{"formula": "cubic AlAs", "case": "(110) facet, 14.1 Å slab", "xc": "HSE06", "electron affinity [eV]": 4.3, "expt.": "AlAs (F-43m): electron affinity 3.5 eV (300 K)"}
{"formula": "TaMoS4", "sg": "P-6m2", "case": "neutral S-on-Mo antisite, 24-atom cell, from the pure elements", "xc": "SevenNet-l3i5 (machine-learned potential)", "remark": "doubtful: it includes the strain energy of another functional's geometry", "defect formation enthalpy ΔHf [eV]": 5.7}
{"formula": "1T-PtSe2", "sg": "P-3m1", "case": "sheet, 2-layer", "xc": "PBE+D3(BJ)", "electron affinity [eV]": 4.6}
{"formula": "HfGeSi4N8", "sg": "Pm", "xc": "PBE", "hole effective mass mh* harmonically averaged over directions [mₑ]": 1.313}
{"formula": "Ta5B6", "sg": "Cmmm", "case": "nitrogen atom occupying a boron lattice site (site 3 of 3), x_N = 8.33%", "xc": "LDA", "density of electronic states g(E) within roughly 0.4 eV on either side of the Fermi level [states/eV per atom]": 0.283}
{"formula": "AuIn2Sn2", "sg": "C2/m", "case": "(001) facet, 12.7 Å slab", "xc": "PBE", "remark": "doubtful", "density of electronic states g(E) within roughly 0.2 eV on either side of the Fermi level [states/eV per atom]": 0.501}
{"formula": "NiAs-type VP", "case": "(10-10) facet, 8.0 Å slab", "xc": "SevenNet-0 (machine-learned potential)", "specific surface energy [J/m2]": 1.4}
{"formula": "SnTeSe", "case": "sheet", "xc": "revPBE", "remark": "doubtful", "ionization energy [eV]": 5.5}
{"formula": "Li2GaPTe", "sg": "P4/mmm", "case": "(110) facet, 7.7 Å slab", "xc": "PBEsol", "work function φ [eV]": 4.6}
{"formula": "In2GaAs3", "sg": "Cc", "case": "(010) facet, 19.0 Å slab", "xc": "vdW-DF-C09", "ionization energy [eV]": 4.9}
{"formula": "RhPt", "sg": "R-3m", "case": "(10-10) surface, 4.7 Å film", "xc": "PBE", "work function φ [eV]": 5.2}
{"formula": "HfSi2", "case": "(001) film, ~9 Å thick", "xc": "r2SCAN", "work function φ [eV]": 4.4}
{"formula": "AlIn3P4", "sg": "P-43m", "xc": "r2SCAN", "mean atomic volume [Å^3/atom]": 24}
{"formula": "ScInGaN3", "sg": "P3m1", "case": "silicon atom occupying a gallium lattice site, 1 of 4 replaced", "xc": "PBEsol", "ΔE_sub [eV]": 0.2}
{"formula": "CoNi3Si4", "sg": "Pmn21", "case": "Ag substituting for Ni (next to 4 Ni and 6 Si), 16.7% Ag", "xc": "LDA", "density of electronic states g(E) within roughly 0.4 eV on either side of the Fermi level [states/eV per atom]": 0.282}
{"formula": "NiH", "sg": "Fm-3m", "xc": "r2SCAN", "density of electronic states g(E) within roughly 0.4 eV on either side of the Fermi level [states/eV per atom]": 0.507}
{"formula": "Al2Ga2AsPSb2", "sg": "Pm", "xc": "PET-OMat-S (machine-learned potential)", "G_Hill [GPa]": 32.33, "VRH Young's modulus [GPa]": 80.99, "maximum phonon frequency at Γ (simulation cell) [cm-1]": 360.8, "mixing energy relative to AlGaPSb and AlGaAsSb in the Pm structure [meV/atom]": 2.591, "Poisson's ratio (Hill)": 0.252, "empirically estimated Vickers hardness [GPa]": 4.882}
{"formula": "NbWS2Se2", "sg": "Pm", "case": "sheet, number of layers: 1", "xc": "PBE+D3(BJ)", "mean nearest-neighbor separation [Å]": 2.462, "thickness between the outermost atoms [Å]": 3.330, "a-axis length [Å]": 3.310, "b lattice parameter [Å]": 5.729}
{"formula": "Cd2SSe", "sg": "Pmn21", "case": "(100) surface, 8.4 Å film", "xc": "r2SCAN", "electron affinity [eV]": 4.2}
{"formula": "BaNi2PAs", "sg": "I4mm", "xc": "PBEsol", "remark": "without LO-TO splitting", "highest Γ-point phonon frequency [cm-1]": 342}
{"formula": "CePtSi2", "sg": "Cmcm", "xc": "PBE", "a-axis length [Å]": 4.268, "b lattice parameter [Å]": 16.70, "c lattice constant [Å]": 4.237, "density [g/cc]": 8.609, "mean nearest-neighbor separation [Å]": 2.598, "minimum distance between any two atoms [Å]": 2.409, "expt.": "a = 4.288, b = 16.718, c = 4.238 Å (diffraction, on the paper's own axes)"}
{"formula": "CuPt-ordered InGaAs2", "sg": "R3m", "case": "neutral As-on-In antisite, 28-atom cell, from the pure elements", "xc": "PBEsol+D3(BJ)", "remark": "doubtful: it includes the strain energy of another functional's geometry", "defect formation enthalpy ΔHf [eV]": 1.6}
{"formula": "α-LiFeO2-type LiInO2", "case": "nickel atom occupying a lithium lattice site, 25% Ni doping, +1.2% biaxial strain in the (001) plane", "xc": "PW91", "remark": "doubtful: the moment doesn't fit the electron count, so bands are partly filled on this k-mesh", "total magnetic moment per cell [Bohr magnetons]": 1.229, "maximum atom-resolved spin moment [Bohr magnetons]": 1.134}
{"formula": "monoclinic InGaO3", "sg": "C2/m", "case": "(100) facet, 19.1 Å slab", "xc": "PBE", "remark": "doubtful: it includes the strain energy of another functional's geometry", "specific surface energy [J/m2]": 0.4}
{"formula": "Cd2Zn3S3Se2", "sg": "R3m", "case": "(11-20) facet, 3.9 Å slab", "xc": "LAK", "ionization energy [eV]": 6.2}
{"formula": "PdNiSi2", "sg": "Pmn21", "case": "(100) facet, 5.1 Å slab", "xc": "PBEsol", "remark": "doubtful", "density of electronic states g(E) within roughly 0.2 eV on either side of the Fermi level [states/eV per atom]": 0.379}
{"formula": "alpha-Mg3Bi2", "sg": "P-3m1", "case": "(11-20) facet, 7.1 Å slab", "xc": "revPBE+D3(BJ)", "specific surface energy [J/m2]": 0.9}
{"formula": "Cu4Al3", "sg": "R-3m", "case": "(11-20) facet, 4.0 Å slab", "xc": "PBE", "density of electronic states g(E) within roughly 0.2 eV on either side of the Fermi level [states/eV per atom]": 0.357}
{"formula": "Ga3PAs2", "sg": "P3m1", "case": "C substituting for P, 1 in 4", "xc": "PBE", "a-axis length [Å]": 3.940, "c lattice constant [Å]": 9.743, "mean distance between the dopant and its 4 nearest neighbours [Å]": 2.074, "relative change in volume per atom [%]": -3.876}
{"formula": "VPdNi", "sg": "Imm2", "case": "(110) facet, 6.5 Å slab", "xc": "PBE", "density of electronic states g(E) within roughly 0.2 eV on either side of the Fermi level [states/eV per atom]": 1.024}
{"formula": "Y3Sb2As", "sg": "Immm", "xc": "r2SCAN", "remark": "doubtful: it includes the strain energy of another functional's geometry", "heat of formation [eV per atom]": -1.5}
{"formula": "β-Cu2HgI4", "case": "(101) facet, 10.8 Å slab", "xc": "PBEsol", "ionization energy [eV]": 5.2}